Simulation summary

rhombohedral Sc4PtCu2Ga [R-3m]
functional: HSE12s
calculated band gap: 0.00 eV

orthorhombic C2H6IP [Pbca]
functional: DD-PBE0+SOC
calculated band gap: 5.18 eV

tetragonal Rb5AgO2Te [P4/mmm]
functional: PBE0
calculated band gap: 3.10 eV

La2ScAlO6 [C2/m]
functional: HSE06
calculated band gap: 5.49 eV

tetragonal W3CoNi4 [P4/mmm]
functional: LDA
calculated band gap: 0.00 eV

triclinic C30H12O4 [P-1]
functional: HSE06+D3(BJ)
calculated band gap: 1.94 eV
lab value: C30H12O4 (P-1): optical gap = 2.2 eV (film, UV-vis absorption onset)

orthorhombic Zr2TiCo3Cu6 [Cmmm]
functional: r2SCAN+rVV10
calculated band gap: 0.00 eV

Ti3Co2Au3 [P-62m], +2.25% shear strain between [11-20] and [0001]
functional: PBEsol
calculated band gap: 0.00 eV

tetragonal Na2ZnSiSe4 [I-4], at 4 GPa
functional: PBEsol
calculated band gap: 2.05 eV

cubic C4H6AuF6N2P [Pa-3]
functional: HISS+SOC
calculated band gap: 6.00 eV

trigonal SrMgPt2Si2 [P-3m1]
functional: LDA
calculated band gap: 0.00 eV

orthorhombic potassium trisulfide [Cmc2_1], +1.6% uniaxial strain along [100]
functional: evGW0@r2SCAN
calculated band gap: 3.43 eV

tetragonal CrFe2Rh [I4/mmm]
functional: PBEsol+SOC
remark: doubtful
calculated band gap: 0.00 eV

monoclinic RbAlP [C2/m], +1.6% uniaxial strain along [010], other dimensions held
functional: HSE06
calculated band gap: 1.14 eV

monoclinic Co6AgCu [C2/m]
functional: WC
calculated band gap: 0.00 eV

cubic TiRuAl2 [F-43m], +2.25% biaxial strain in the (111) plane, other dimensions held
functional: QSGW
calculated band gap: 0.58 eV